First-principles data

Yb4SO3 [No. 221] / revTPSS / effective mass of electrons 0.39 m₀
(010) ordered In0.75Ga0.25N surface [No. 8], 6.9 Å thick / SCAN (remark: doubtful: it includes the strain energy of another functional's geometry) / specific surface energy 1.50 J/m2
MoSTe, 2D form / PBE (remark: doubtful) / ionization energy 5.88 eV
Si3As4 [P-43m] / PBE+D3 / calculated widest band gap in the vicinity of the Fermi level 0.368 eV / calculated gap between the highest occupied and lowest unoccupied levels 0.368 eV
GeSi2N4 [Cc], C substituting for N (site 2 of 4), 6.25% C / PBE / total magnetization of the cell 1 μ_B / maximum site-projected spin moment 0.353 μ_B
(100) TiNiSi2 surface [No. 31], 9.5 Å thick / LDA / work function 4.48 eV
A-type yttrium oxide [No. 164], ε_biaxial = +1%, strain plane (0001) / PBE0@PBE / calculated widest band gap in the vicinity of the Fermi level 6.579 eV / calculated gap between the highest occupied and lowest unoccupied levels 6.579 eV; vs measured: unstrained Y2O3 (Ia-3): band gap = 5.6 eV (approximate value)
Zn3Ta2O8 [No. 15], neutral O vacancy defect (site 4 of 4), 26-atom supercell / HSE06@PBE / calculated widest band gap in the vicinity of the Fermi level 3.024 eV / calculated gap between the highest occupied and lowest unoccupied levels 3.024 eV; vs measured: undoped Zn3Ta2O8 (C2/c): band gap = 4.5 eV (powder, UV-Vis diffuse reflectance)
manganese diboride [No. 191], Cl-on-B substitution, substituted fraction x = 1/16 / PBEsol / density of states within about 0.4 eV of the Fermi energy 0.427 states/eV per atom / total magnetization of the cell 0.045 μ_B / maximum site-projected spin moment 2.553 μ_B
(100) Fe2Ni3 surface [No. 12], 10.6 Å thick / r2SCAN / magnetization M 1.56 Bohr magnetons per atom
(10-10) NbMnGe surface [No. 189], 11.0 Å thick / r2SCAN (remark: doubtful: it includes the strain energy of another functional's geometry) / specific surface energy 2.22 J/m2
GaAl2As3, (010) thin film, roughly 12 Å in thickness, a {110} face of the cubic parent, outermost arsenic substituted with phosphorus / revPBE / calculated smallest direct gap 1.556 eV